crocoite (PbCrO4): theory against experiment

### Band gap
| source | value | notes |
|---|---|---|
| r2SCAN, corrected for spin-orbit coupling | 1.99 eV | calculated |
| rVV10 | 1.76 eV | calculated |
| DFT (PBEsol) | 1.73 eV | calculated |
| PBE+U | 1.94 eV | calculated |
| LAK, on the r2SCAN structure | 2.19 eV | calculated |
| B3LYP | 3.53 eV | calculated |
| DFT (PBE) | 1.93 eV | calculated |
| PBE0 | 3.82 eV | calculated |
| r2SCAN with its own U and V, on the r2SCAN structure | 2.92 eV | calculated |
| r2SCAN meta-GGA | 2.06 eV | calculated |
| DFT-LDA | 1.56 eV | calculated |
| DD-r2SCANH with spin-orbit coupling | 3.35 eV | calculated |
| HSE06 hybrid DFT | 2.85 eV | calculated |
| r2SCAN+D4 | 2.08 eV | calculated |
| measured | 2.3 eV | monazite, monoclinic P21/n, optical absorption |

### Volume
| source | value | notes |
|---|---|---|
| DFT (PBE) | 15.61 Å³/atom | calculated |
| BEEF-vdW | 16.05 Å³/atom | calculated |
| PET-MAD-S 1.6 (machine-learned potential) | 14.64 Å³/atom | calculated |
| DFT-LDA | 13.74 Å³/atom | calculated |
| rev-vdW-DF2 | 14.79 Å³/atom | calculated |
| r2SCAN+rVV10 | 14.31 Å³/atom | calculated |
| revTPSS | 14.76 Å³/atom | calculated |
| r2SCAN meta-GGA | 14.69 Å³/atom | calculated |
| DFT (PBEsol) | 14.49 Å³/atom | calculated |
| BLYP | 16.92 Å³/atom | calculated |
| HSE06 hybrid DFT | 15.2 Å³/atom | calculated |
| vdW-DF3-opt2 | 14.66 Å³/atom | calculated |
| PBE0 | 15.14 Å³/atom | calculated |
| r2SCAN0 | 14.59 Å³/atom | calculated |
| measured | 14.67 Å³/atom | diffraction |
| measured | 14.62 Å³/atom | diffraction |

### Pressure slope of the gap
| source | value | notes |
|---|---|---|
| r2SCAN meta-GGA | -63 meV/GPa | calculated |
| measured | -46 meV/GPa | by optical absorption, on a natural single crystal |

### Cohesive energy
| source | value | notes |
|---|---|---|
| r2SCAN+rVV10 | 4.84 eV/atom | calculated |
| r2SCAN meta-GGA | 4.71 eV/atom | calculated |
| measured | 2519.2 kJ/mol, or 4.3516 eV per atom | 298 K |

### Density
| source | value | notes |
|---|---|---|
| r2SCAN meta-GGA | 6.09 g/cm³ | calculated |
| DFT (PBEsol) | 6.195 g/cm³ | calculated |
| r2SCAN+rVV10 | 6.25 g/cm³ | calculated |
| measured | 6.06 g/cm³ | crocoite, natural, Dundas |
| measured | 5.99 g/cm³ | crocoite, mean value for natural mineral |
| measured | 6.12 g/cm³ | monoclinic, 288 K |
| measured | 6.1 g/cm³ | crocoite |

### Static dielectric constant
| source | value | notes |
|---|---|---|
| r2SCAN meta-GGA | 25.5 | calculated |
| measured | 9.6 | crocoite, mineral, radio to microwave frequency |

### Highest zone-center phonon (calculated without LO-TO splitting)
| source | value | notes |
|---|---|---|
| r2SCAN meta-GGA | 925 cm⁻¹ | calculated |
| measured | 879 cm⁻¹ | 295 K, Raman scattering |

### Formation energy
| source | value | notes |
|---|---|---|
| r2SCAN meta-GGA | -1.765 eV/atom | calculated |
| vdW-DF2 | -1.996 eV/atom | calculated |
| PBE+U | -1.762 eV/atom | calculated |
| DFT (PBEsol) | -1.705 eV/atom | calculated |
| MS2 | -1.618 eV/atom | calculated |
| SCAN | -1.742 eV/atom | calculated |
| B3LYP | -1.667 eV/atom | calculated |
| DFT-LDA | -1.898 eV/atom | calculated |
| PBE0 | -1.441 eV/atom | calculated |
| rev-vdW-DF2 | -1.798 eV/atom | calculated |
| DFT (PBE) | -1.691 eV/atom | calculated |
| rVV10 | -1.851 eV/atom | calculated |
| HSE06 hybrid DFT | -1.431 eV/atom | calculated |
| r2SCAN+rVV10, corrected for spin-orbit coupling | -1.736 eV/atom | calculated |
| measured | -930.9 kJ/mol, or -1.608 eV/atom | formation enthalpy, 298.15 K |

### Bulk modulus
| source | value | notes |
|---|---|---|
| PBE+U, Reuss's bound, as under hydrostatic pressure | 26.9 GPa | calculated |
| HSE06 hybrid DFT | 31.8 GPa | calculated |
| PBE0, Reuss's bound, as under hydrostatic pressure | 31.5 GPa | calculated |
| PBE0 | 32.5 GPa | calculated |
| r2SCAN, Reuss's bound at 300 K | 39.9 GPa | calculated |
| DFT (PBEsol) | 46.1 GPa | calculated |
| DFT (PBE) | 28.8 GPa | calculated |
| DFT-LDA | 61.5 GPa | calculated |
| r2SCAN meta-GGA | 48 GPa | calculated |
| vdW-DF-cx | 50.2 GPa | calculated |
| r2SCANh | 47.1 GPa | calculated |
| LAK, Reuss's bound, as under hydrostatic pressure | 49.1 GPa | calculated |
| BLYP | 19.1 GPa | calculated |
| LAK | 51 GPa | calculated |
| measured | 57 GPa | powder, 295 K, X-ray diffraction in a diamond cell |